[r2SCAN] Mg2Ca6Ba [C2/m]: cell volume per atom = 40.5 Å³/atom
[r2SCAN+rVV10] Cu3Cs3As2 [R-3m]: cell volume per atom = 29.4 Å³/atom
[r2SCAN] ordered BaHg0.5Zn0.5OSe [P3m1]: cell volume per atom = 24.4 Å³/atom
[r2SCAN] Sn2SrF6 [C2/c]: cell volume per atom = 17.0 Å³/atom
[r2SCAN] InTa3P6O24 [Pc]: cell volume per atom = 13.7 Å³/atom
[r2SCAN] V14CrIr [Cmmm]: cell volume per atom = 13.2 Å³/atom
[r2SCAN+rVV10] C12H10Br4 [P-1]: cell volume per atom = 12.1 Å³/atom
[r2SCAN] GaPt6Zr [P4/mmm]: cell volume per atom = 15.6 Å³/atom
[r2SCAN] Cd3Ca5 [P4/mmm]: cell volume per atom = 31.6 Å³/atom
[r2SCAN] GaIn12Sr2 [P4/nbm]: cell volume per atom = 28.0 Å³/atom
[r2SCAN+rVV10] InCaTe2 [P4/mmm]: cell volume per atom = 31.1 Å³/atom
[r2SCAN+U] TaCoSr3O7 [Aea2]: cell volume per atom = 13.5 Å³/atom
[r2SCAN+U] Fe2MgO4 [C2/m]: cell volume per atom = 10.5 Å³/atom; vs observed: Fe2MgO4 (P4122): volume = 9.98 Å³/atom (diffraction)
[r2SCAN] Gd2C3N6 [R-3c]: cell volume per atom = 16.9 Å³/atom
[r2SCAN] Au4CaGe2 [C2/m]: cell volume per atom = 20.6 Å³/atom
[r2SCAN] AlZnCuMg3Y3 [P-6]: cell volume per atom = 22.6 Å³/atom